DFT results

Compound	Symmetry	System	Method	Mean atomic volume [Å3/atom]	measured
Pb2TeSe	P4/mmm	-	DFT (LDA)	30.6	-
zinc-blende ZnO	-	-	PBE+D3(BJ)	12.1	ZnO (P63mc): volume = 11.90 Å³/atom (298 K, diffraction)
C49-TiSi2	-	-	DFT-PBEsol	13.9	TiSi2 (Fddd): volume = 14.14 Å³/atom (diffraction)
InTe	Fm-3m	-2% biaxial strain in the (111) plane	CHGNet 0.3.0 (machine-learned potential)	31.0	unstrained InTe (Fm-3m): volume = 29.22 Å³/atom (diffraction)
hcp Lu	-	+2% biaxial strain in the (0001) plane	DFT-PBE	29.9	unstrained Lu (P63/mmc): volume = 29.50 Å³/atom (diffraction)
NbVN2	P-6m2, no. 187	-	DFT-PBEsol	9.6	-
PtCuAl	P3m1	-	DFT-PBEsol	13.8	-
scheelite-type PbWO4	I41/a, no. 88	-	vdW-DF2	16.6	volume = 15.04 Å³/atom (290 K, diffraction)
B2 ScAg	Pm-3m	at 7.5 GPa	DFT-r2SCAN	18.5	ScAg (Pm-3m) at ambient pressure: volume = 19.86 Å³/atom (diffraction)
GaAlN2	R3m, no. 160	+1.6% biaxial strain in the (0001) plane	rev-vdW-DF2	11.4	-
LaAlGe	I41md, no. 109	-	DFT-r2SCAN	23.6	volume = 23.23 Å³/atom (diffraction)
BInN2	I-42d, no. 122	-	PET-OMAD-S (machine-learned potential)	9.5	-
BeZnS2	P3m1	+3% biaxial strain in the (0001) plane	PET-MAD-S 1.6 (machine-learned potential)	17.8	-
B2AsSb	P-4m2, no. 115	+3.6% biaxial strain in the (001) plane	PBE+D4	16.4	-
Nb2BAs	P63/mmc, no. 194	-	PET-OMAD-S (machine-learned potential)	14.6	-
zinc-blende AlAs	-	at 1.5 GPa	rVV10	23.4	AlAs (F-43m) at ambient pressure: volume = 22.67 Å³/atom (diffraction)
Nb3Sb	Pm-3n	-	PET-OMAD-S (machine-learned potential)	18.0	volume = 18.19 Å³/atom (diffraction)
HfScB4	Pmmm	-	DFT-PBE	10.0	-
CsCl-type LaIn	Pm-3m	-	DFT (LDA)	28.6	-
KLiSe	P4/nmm, no. 129	+0.75% biaxial strain in the (110) plane	PET-MAD-S 1.6 (machine-learned potential)	24.7	unstrained KLiSe (P4/nmm): volume = 24.62 Å³/atom (diffraction)
GeSi3	P-4m2, no. 115	-	MACE-MPA-0 (machine-learned potential)	21.1	-
2H-Ag	-	-	EAM (force field)	17.1	volume = 17.81 Å³/atom (diffraction)
rock-salt LiCl	Fm-3m	-3% biaxial strain in the (110) plane	DFT (LDA)	14.8	unstrained LiCl (Fm-3m): volume = 17.00 Å³/atom (diffraction)
alpha-BeO	-	-	PET-MAD-S 1.6 (machine-learned potential)	6.8	volume = 6.90 Å³/atom (diffraction)